Q: What does SevenNet-0 (machine-learned potential) give for matlockite PbFCl?
A: The volume per atom is 21 A^3/atom.
Experiment gives it a volume of 20.40 Å³/atom (diffraction).

Q: What does DFT (PBEsol) give for a neutral vacancy on the selenium sublattice (VSe) in Pb2SeTe in R-3m (28-atom cell, from the pure elements) (remark: doubtful)?
A: The defect formation enthalpy ΔH_f is 2.0 eV.

Task: estimate the SevenNet-l3i5 (machine-learned potential) result for a manganese substitutional on molybdenum (MnMo) in molybdenum monoboride in C2/c (1 in 14).
Answer: ΔE_sub 0.4 eV

Task: estimate the PBE+D3(BJ) result for a sheet of SnSSe in P-3m1 (1 layer) (remark: doubtful).
Answer: CBM depth below vacuum 5.4 eV

Q: What does DFT (PBEsol) give for BaSrTiSnO6 in I-4 (remark: doubtful: the cell and its end members may not have kept one structure)?
A: The enthalpy of mixing ΔH_mix from the I4/m end members Sr2TiSnO6 and Ba2TiSnO6 is 10.79 meV/atom.

Task: estimate the DFT-LDA result for Ag3Ca3As2P in P-62m.
Answer: volume per atom 20 A^3/atom

Q: What does DFT-LDA give for a (100) film of VO2 (about 9 Å thick)?
A: The N(E) within ~0.2 eV of E_F is 0.533 states/eV per atom, the spin polarisation of the electronic states near the Fermi level is 52.38 % and the largest single-site spin moment (m_max) is 0.949 μ_B.

Q: What does DFT (PBE) give for a (110)-oriented surface of zinc-blende indium phosphide in F-43m (8.4 Å film)?
A: The IP is 5.2 eV.
Experiment gives the (110) surface of InP (F-43m) an ionisation energy of 5.69 eV ((110) face, photoelectric threshold).

Task: estimate the DFT-LDA result for the (010) surface of Bi3SbS2Te4 in Cm (8.4 Å film).
Answer: CBM depth below vacuum 4.5 eV

Q: What does DFT (PBEsol) give for a (010)-oriented surface of ZnCdSe2 in Cm (10.3 Å film)?
A: The mean nearest-neighbour distance is 2.460 Å, the distance between the top and bottom atomic planes of the slab is 8.818 Å and the shortest nearest-neighbor distance is 2.367 Å.

Q: What does HSE06@PBE give for a sheet of Sb2SSeTe in R3m (2 layers) (remark: doubtful)?
A: The CBM depth below vacuum is 3.8 eV.

Q: What does PBE+D3(BJ) give for BiSbTe3 in R3m (remark: doubtful: the gap is so narrow that the bands may be crossed or inverted)?
A: The calculated band gap is 0.1 eV.

Q: What does DFT (PBEsol) give for a (11-20)-oriented surface of CuNiCo in P3m1 (3.7 Å film)?
A: The mean nearest-neighbour distance is 2.337 Å, the distance between the top and bottom atomic planes of the slab is 2.453 Å and the shortest nearest-neighbor distance is 2.171 Å.

Q: What does DFT (PBEsol) give for IrMnB2P2 in P1?
A: The unit-cell edge length a is 3.223 Å, the b is 4.154 Å and the c lattice constant is 5.343 Å.

Task: estimate the SevenNet-l3i5 (machine-learned potential) result for MoW2Si6 in C222.
Answer: E_f -0.4 eV per atom

Task: estimate the r2SCAN+D3(BJ) result for a 2D sheet of Sb3GaSe4Te2 in Cm (2 layers).
Answer: calculated minimum vertical band gap 0.505 eV

Task: estimate the r2SCAN meta-GGA result for neutral antisite niobium on the hafnium sublattice (NbHf) in Al2Nb3HfC2 in P3m1 (32-atom cell, from the pure elements).
Answer: defect formation enthalpy ΔH_f 0.4 eV

Q: What does DFT (PBEsol) give for a neutral vacancy on the titanium sublattice (VTi) (3-fold site) in Ti8C5 in R-3m (26-atom cell, C-rich)?
A: The defect formation enthalpy ΔH_f is 3.6 eV.

Task: estimate the rev-vdW-DF2 result for neutral antisite sulfur on the selenium sublattice (SSe) in Ge2SSe in Pmn2_1 (32-atom cell).
Answer: mean outward relaxation of the nearest neighbours around the defect -0.088 Å and maximum change in position of a host atom 0.094 Å

Task: estimate the DFT (PBE) result for Pt4SiGe3 in Pm (remark: doubtful: it includes the strain energy of another functional's geometry).
Answer: enthalpy of mixing ΔH_mix from the Pnma end members PtSi and PtGe 4.415 meV/atom

Task: estimate the r2SCAN meta-GGA result for a (101)-oriented surface of Ga4Ti2Y in I4/mmm (4.2 Å film) (remark: doubtful: it includes the strain energy of another functional's geometry).
Answer: E_surf 1.5 J/m²

Task: estimate the r2SCAN+D3(BJ)-ATM result for a 2D sheet of Zr2Hf3S9Se in Cm (2 layers).
Answer: CBM depth below vacuum 5.2 eV

Task: estimate the SevenNet-l3i5 (machine-learned potential) result for a (010)-oriented surface of VNb in Cmmm (4.6 Å film).
Answer: E_surf 1.7 J/m²

Q: What does DFT-LDA give for SnTiSe4 in P-3m1?
A: The N(E) within ~0.4 eV of E_F is 0.305 states/eV per atom.